Computed values

compound & symmetry & case & theory & calculated direct band gap [eV] & experiment \\
\hline
Ag2In2SeS3 & C2 & +1% biaxial strain in the (001) plane & GW (G0W0 from PBE) & 0.988 & - \\
alpha-Li₃BN₂ & - & at 15 GPa & SOGGA & 3.909 & - \\
SiSn & Imm2 & -4.5% uniaxial strain along [001], other dimensions held & HSE06 & 0.196 & - \\
LiVO₃ & Cm, No. 8 & - & r2SCANh & 4.181 & LiVO3 (C2/c): band gap 3.1 eV (powder, 295 K, diffuse reflectance) \\
CaCd₅As₄ & P-3m1, No. 164 & on the lattice of CaMg5As4 & LAK & 0.824 & - \\
SrPtSeO₆ & P312, No. 149 & on the lattice of SrPtWO6 & PBE0 & 4.247 & - \\
Mg₂Zn₃S₄Se & Imm2, No. 44 & - & DD-RSH-CAM & 4.067 & - \\
K₂CdSnO₄ & I-4, No. 82 & - & HSE06 & 3.151 & - \\
BeZn5S4Te2 & Cm & - & HSE06 & 1.990 & - \\
MgHgTe2 & Pmn21 & at 3 GPa & DD-PBE0 & 1.518 & - \\
Cs2HfSe3 & Cmcm & - & LDA & 1.483 & - \\
MnAlSn & Pnma & +1.6% biaxial strain in the (001) plane, other dimensions held & optB88-vdW & 0.538 & - \\